DFT results

rhombohedral AlZn$_{3}$Zr$_{2}$ in No. 166 by r²SCAN → bulk modulus 116 GPa
monoclinic SrTeO$_{3}$ in No. 14 by r²SCAN → volume 17 Å³/atom; vs experimental value: SrTeO3 (C2): volume 17.89 Å³/atom (295 K, diffraction)
tetragonal InZn$_{2}$AgS$_{4}$ in No. 121 by r²SCAN → electronic permittivity by r2SCAN 5.99
Pt2Te in P63/mmc by r²SCAN+rVV10 → shear modulus 50 GPa, Young's modulus 136 GPa
monoclinic ZnTeO$_{4}$ in No. 13 by HSE06 → lattice thermal conductivity along a at 300 K by the Boltzmann equation in HSE06 4.74 W/(m K), lattice thermal conductivity along b at 300 K by the Boltzmann equation in HSE06 3.77 W/(m K), lattice thermal conductivity along c at 300 K by the Boltzmann equation in HSE06 5.06 W/(m K), free path beyond which half of the heat is carried at 300 K by the Boltzmann equation in HSE06 15.8 nm, mean lattice thermal conductivity with one isotope of each element at 300 K by the Boltzmann equation in HSE06 4.62 W/(m K), share of the heat-carrying phonons' scattering that is by four-phonon collisions at 300 K by the Boltzmann equation in HSE06 15.9 %
monoclinic PtSc$_{2}$Ge(001) slab in No. 11 by r²SCAN → surface energy 1.3 J/m2
tetragonal Al$_{4}$Co$_{2}$Mn in No. 139 by r²SCAN → density 5.27 g/cm³, energy above competing phases 27 meV/atom, cohesive energy 4.27 eV/atom, states at Fermi level 0.28 per eV per atom
Cu2MnTe3 in Imm2 by r²SCAN → volume 27 Å³/atom
trigonal CuLaTe$_{2}$ in No. 156 by r²SCAN → bulk modulus 48 GPa
orthorhombic Zn$_{9}$Ni$_{2}$Sc$_{3}$ in No. 71 by r²SCAN, from the optical spectrum → plasma energy of the free electrons 4.14 eV
KFeF4 in Cmcm by r²SCAN+U → volume 15 Å³/atom; vs experimental value: KFeF4 (Pmn21): volume 15.11 Å³/atom (diffraction)
orthorhombic In$_{2}$PbTe$_{2}$Se$_{2}$ in No. 66 by r²SCAN+rVV10 → volume 32 Å³/atom
orthorhombic InCd$_{2}$AgBa$_{3}$ in No. 63 by r²SCAN → formation energy -0.4 eV/atom
rhombohedral Nd$_{2}$N in No. 166 by r²SCAN → volume 24 Å³/atom
Y2Tl3 in P4/m, (121) surface by r²SCAN → work function 3.8 eV
tetragonal Co$_{4}$Fe$_{5}$(301) slab in No. 139 by r²SCAN → work function 4.9 eV
tetragonal GaCo$_{4}$Mn$_{3}$ in No. 139, j: 0.2, double counting: fixed, bands: r2scan, kelvin: 600 by r²SCAN+DMFT at 600 K with J = 0.2 eV and a fixed double counting → resistivity's change with a tenth of the assumed scattering rate 55 %
trigonal Bi$_{2}$La$_{3}$Se in No. 164 by PBEsol → volume 32 Å³/atom
cubic HfLa$_{3}$O(211) slab in No. 221 by r²SCAN+rVV10 → surface energy 1.3 J/m2
CaF2-type CoSi$_{2}$ by G0W0 from r²SCAN → lifetime of electrons at 2 eV by G0W0 17.4 fs, inelastic mean free path of electrons at 2 eV by G0W0 8.8 nm, inelastic mean free path of electrons at 5 eV by G0W0 2.9 nm, lifetime of holes at 2 eV by G0W0 5.1 fs, inelastic mean free path of holes at 2 eV by G0W0 1.2 nm
hexagonal WFe$_{2}$Ba$_{3}$O$_{9}$ in No. 186 by HSE06, on the structure from r²SCAN+U, of the electrons alone, at long wavelengths → birefringence 0.005, refractive index 2.168
orthorhombic SnZnAsP in No. 24 by DD-RSH-CAM with spin-orbit coupling → computed band gap 1.2 eV
orthorhombic Ti$_{4}$Fe$_{2}$MgCaO$_{12}$ in No. 71 by r²SCAN+U → density 4.46 g/cm³, energy above competing phases 42 meV/atom
monoclinic CaSr$_{5}$O$_{6}$ in No. 12 by HSE06 → net magnetic moment 0.0 μB/atom